Simulation summary

phonons alone in r2SCAN, at 300 K predicts that YSc2Al9 (P63/mmc, No. 194) has a mean free path of electrons at 300 K in r2SCAN, with any correction for spin-orbit coupling of 11.0 nm and a phonon-limited resistivity at 300 K of 19.29 μΩ cm.
the Boltzmann equation for a metal (on r2SCAN's electron-phonon coupling, with PBEsol's spin-orbit correction) predicts that ZrTaC2 (R-3m) has a mean free path of electrons at 300 K in r2SCAN, with any correction for spin-orbit coupling of 6.1 nm, a phonon-limited resistivity at 300 K of 17.75 μΩ cm, a resistivity at 300 K of a square wire 8 nm wide in r2SCAN, with any correction for spin-orbit coupling of 30.8 μΩ cm, a Drude lifetime of the electrons at 300 K in r2SCAN, with any correction for spin-orbit coupling of 7.2 fs, a ratio of the highest to the lowest resistivity by direction in r2SCAN, with any correction for spin-orbit coupling of 1.15 and a phonon-limited resistivity at 300 K along the best direction in r2SCAN, with any correction for spin-orbit coupling of 16.19 μΩ cm.
phonons alone in r2SCAN, at 300 K predicts that Cu7Zn2Al (Amm2, No. 38) has a mean free path of electrons at 300 K in r2SCAN, with any correction for spin-orbit coupling of 20.6 nm and a phonon-limited resistivity at 300 K of 4.41 μΩ cm.
phonons alone in r2SCAN, at 300 K gives C15 CaAl2 a mean free path of electrons at 300 K in r2SCAN, with any correction for spin-orbit coupling of 12.0 nm and a phonon-limited resistivity at 300 K in r2SCAN, with any correction for spin-orbit coupling of 10.13 μΩ cm.
phonons alone in r2SCAN, at 300 K gives molybdenum (Im-3m, No. 229) a mean free path of electrons at 300 K in r2SCAN, with any correction for spin-orbit coupling of 13.1 nm and a phonon-limited resistivity at 300 K in r2SCAN, with any correction for spin-orbit coupling of 5.47 μΩ cm.
the Boltzmann equation for a metal (on r2SCAN's electron-phonon coupling, with PBEsol's spin-orbit correction) predicts that HfAl3 (P4/mmm) has a mean free path of electrons at 300 K in r2SCAN, with any correction for spin-orbit coupling of 14.3 nm, a phonon-limited resistivity at 300 K of 16.35 μΩ cm, a resistivity at 300 K of a square wire 8 nm wide in r2SCAN, with any correction for spin-orbit coupling of 35.2 μΩ cm, a Drude lifetime of the electrons at 300 K in r2SCAN, with any correction for spin-orbit coupling of 21.0 fs, a ratio of the highest to the lowest resistivity by direction in r2SCAN, with any correction for spin-orbit coupling of 2.23 and a phonon-limited resistivity at 300 K along the best direction in r2SCAN, with any correction for spin-orbit coupling of 13.35 μΩ cm. In the lab, HfAl3 (I4/mmm) shows a resistivity of 16.8 μΩ cm (293 K).
phonons alone in r2SCAN, at 300 K gives Sc5Ge3 (P63/mcm) a mean free path of electrons at 300 K in r2SCAN, with any correction for spin-orbit coupling of 4.5 nm and a phonon-limited resistivity at 300 K of 86.22 μΩ cm.
phonons alone in r2SCAN, at 300 K gives Sc5Ti3N8 (R-3m) a mean free path of electrons at 300 K in r2SCAN, with any correction for spin-orbit coupling of 8.0 nm and a phonon-limited resistivity at 300 K of 15.90 μΩ cm.
the Boltzmann equation for a metal (on r2SCAN's electron-phonon coupling, with PBEsol's spin-orbit correction) predicts that Sc2BiTe (Pbcm) has a mean free path of electrons at 300 K in r2SCAN, with any correction for spin-orbit coupling of 8.1 nm, a phonon-limited resistivity at 300 K in r2SCAN, with any correction for spin-orbit coupling of 30.81 μΩ cm, a resistivity at 300 K of a square wire 8 nm wide in r2SCAN, with any correction for spin-orbit coupling of 38.7 μΩ cm, a Drude lifetime of the electrons at 300 K in r2SCAN, with any correction for spin-orbit coupling of 18.3 fs, a ratio of the highest to the lowest resistivity by direction in r2SCAN, with any correction for spin-orbit coupling of 1.79 and a phonon-limited resistivity at 300 K along the best direction in r2SCAN, with any correction for spin-orbit coupling of 22.31 μΩ cm.
the Boltzmann equation for a metal (on r2SCAN's electron-phonon coupling, with PBEsol's spin-orbit correction) predicts that Y4NiAu3 (Pmm2, No. 25) has a mean free path of electrons at 300 K in r2SCAN, with any correction for spin-orbit coupling of 6.2 nm, a phonon-limited resistivity at 300 K in r2SCAN, with any correction for spin-orbit coupling of 31.34 μΩ cm, a resistivity at 300 K of a square wire 8 nm wide in r2SCAN, with any correction for spin-orbit coupling of 34.5 μΩ cm, a Drude lifetime of the electrons at 300 K in r2SCAN, with any correction for spin-orbit coupling of 12.1 fs, a ratio of the highest to the lowest resistivity by direction of 2.70 and a phonon-limited resistivity at 300 K along the best direction of 24.32 μΩ cm.
the Boltzmann equation for a metal (on r2SCAN's electron-phonon coupling, with PBEsol's spin-orbit correction) gives Sc3Sb2Te (Immm, No. 71) a mean free path of electrons at 300 K in r2SCAN, with any correction for spin-orbit coupling of 10.6 nm, a phonon-limited resistivity at 300 K in r2SCAN, with any correction for spin-orbit coupling of 21.04 μΩ cm, a resistivity at 300 K of a square wire 8 nm wide in r2SCAN, with any correction for spin-orbit coupling of 34.4 μΩ cm, a Drude lifetime of the electrons at 300 K in r2SCAN, with any correction for spin-orbit coupling of 17.3 fs, a ratio of the highest to the lowest resistivity by direction of 1.06 and a phonon-limited resistivity at 300 K along the best direction of 20.30 μΩ cm.
phonons alone in r2SCAN, at 300 K predicts that NaBaAg (Cmcm, No. 63) has a mean free path of electrons at 300 K in r2SCAN, with any correction for spin-orbit coupling of 6.6 nm and a phonon-limited resistivity at 300 K of 37.77 μΩ cm.
phonons alone in r2SCAN, at 300 K gives Sc3AlN (Pm-3m, No. 221) a mean free path of electrons at 300 K in r2SCAN, with any correction for spin-orbit coupling of 8.8 nm and a phonon-limited resistivity at 300 K of 22.53 μΩ cm. Measurements on Sc3AlN (Pm-3m) find a resistivity of 41.2 μΩ cm (single crystal, film, 295 K).
phonons alone in r2SCAN, at 300 K predicts that Sr2C12HF (P-6m2, No. 187) has a mean free path of electrons at 300 K in r2SCAN, with any correction for spin-orbit coupling of 17.5 nm and a phonon-limited resistivity at 300 K in r2SCAN, with any correction for spin-orbit coupling of 9.40 μΩ cm.
the Boltzmann equation for a metal (on r2SCAN's electron-phonon coupling, with PBEsol's spin-orbit correction) predicts that ZrTa2N (P4/nmm) has a mean free path of electrons at 300 K in r2SCAN, with any correction for spin-orbit coupling of 3.6 nm, a phonon-limited resistivity at 300 K of 38.31 μΩ cm, a resistivity at 300 K of a square wire 8 nm wide in r2SCAN, with any correction for spin-orbit coupling of 47.7 μΩ cm, a Drude lifetime of the electrons at 300 K in r2SCAN, with any correction for spin-orbit coupling of 7.2 fs, a ratio of the highest to the lowest resistivity by direction in r2SCAN, with any correction for spin-orbit coupling of 1.53 and a phonon-limited resistivity at 300 K along the best direction in r2SCAN, with any correction for spin-orbit coupling of 33.88 μΩ cm.
phonons alone in r2SCAN, at 300 K predicts that Cu7Ag (Pmmm, No. 47) has a mean free path of electrons at 300 K in r2SCAN, with any correction for spin-orbit coupling of 37.1 nm and a phonon-limited resistivity at 300 K in r2SCAN, with any correction for spin-orbit coupling of 2.09 μΩ cm.